First-principles data

[MS2] InGaAlAs3 [Imm2, No. 44]: mean electron effective mass = 0.07 electron masses
[SevenNet-l3i5 (machine-learned potential)] Y3AlN4 [Pm-3m, No. 221]: bulk modulus = 159 GPa
[PBEsol] Ag6AsPO8 [P23, No. 195], at 16 GPa: lattice constant a = 5.803 Å, density = 7.488 g/cm³, mean distance to the nearest neighbour = 1.845 Å, shortest distance from P to its first shell of neighbours = 1.546 Å, longest distance from P to its first shell of neighbours = 1.546 Å, change in volume = -11.52 %
[PBE] Mn3GeC [I4/mcm, No. 140]: formation energy = -0.07 eV per atom
[PET-OMat-S (machine-learned potential)] CaPbPt3O8 [R3m], -1.5% uniaxial strain along [11-20]: volume = 14.3 Å³ per atom
[EAM (force field)] Fe3Pt2Ni3 [P4mm, No. 99]: elastic constant C44 = 97.80 GPa
[LDA] Al5InN6 [P-3m1, No. 164], +1.8% shear deformation between [1-100] and [0001]: energy relative to the unstrained cell = 1.533 meV/atom, shear stress = 3.121 GPa
[PET-OMat-S (machine-learned potential)] GdRu2Ge2 [I4/mmm, No. 139]: formation energy = -0.63 eV per atom
[r2SCAN] ordered Cs0.6Na0.4Br [I4/mmm, No. 139]: volume = 41.4 Å³ per atom
[HSE06@PBE] CSi5N8 [I-4, No. 82]: computed smallest direct gap = 4.024 eV
[PBE] CuAlW2O8 [P2]: mean electron effective mass = 2.06 electron masses
[PBE] W3TaFe8 [P3m1, No. 156] (remark: doubtful): density of states within about 0.4 eV of the Fermi level = 1.163 states/eV per atom, spin polarisation near the Fermi level = 7.34 %, largest spin moment on one atom = 1.373 μB
[PBEsol] MoFeP [Pnma, No. 62], uniaxial [001] strain of +1.5%, laterally clamped: density of states within about 0.4 eV of the Fermi level = 0.828 states/eV per atom, energy relative to the unstrained cell = 4.096 meV/atom, uniaxial stress, positive in tension = 7.504 GPa
[PBEsol] ordered Ga0.25Al0.75N [Cm, No. 8], under biaxial strain of -1% in the (001) plane: computed smallest direct gap = 3.536 eV [expt.: Ga0.25Al0.75N (alloy, wurtzite, P63mc): band gap = 5.25 eV (film, 300 K, deep-UV photoluminescence)]
[MACE-MPA-0 (machine-learned potential)] Y2Ni3PCl [R3m] (remark: doubtful: it relaxed to a cell whose proportions differ from the given one's by over 8%): volume = 17.9 Å³ per atom
[PBE] InAl2P3 [Imm2]: bulk modulus = 75 GPa
[PBE] In3AsSb2 [I-4m2, No. 119], under biaxial strain of +2.25% in the (001) plane (remark: without LO-TO splitting): highest zone-center phonon frequency = 184 cm⁻¹
[PBEsol] bcc molybdenum: bulk modulus = 277 GPa [expt.: bulk modulus = 261 GPa (fiber)]
[PBEsol] ordered Hg0.5Zn0.5S [P63mc, No. 186]: hole mass (harmonic mean over directions) = 0.165 m_e, shear modulus (Hill average) = 22.30 GPa, Young's modulus (Hill average) = 60.18 GPa, elastic constant C11 = 91.54 GPa, elastic constant C12 = 50.83 GPa
[PBE] tantalum carbide [P-62m, No. 189]: bulk modulus = 264 GPa [expt.: TaC (Fm-3m): bulk modulus = 330 GPa]
[PBEsol] LaScTa2O8 [Cm], -1.5% biaxial strain in the (001) plane: longest distance from Ta to its first shell of neighbours = 2.157 Å, strain normal to the (001) plane = 1.012 %
[SCAN] CdHgIn2Al2O8 [Pm]: mean electron effective mass = 0.22 electron masses
[PET-OMAD-S (machine-learned potential)] molybdenum mononitride [P63/mmc, No. 194], under biaxial strain of -2.4% in the (0001) plane: volume = 9.5 Å³ per atom [expt.: unstrained MoN (P63mc): volume = 10.01 Å³/atom (diffraction)]
[PBE] HfZr3Se8 [Cmmm]: computed band gap = 0.00 eV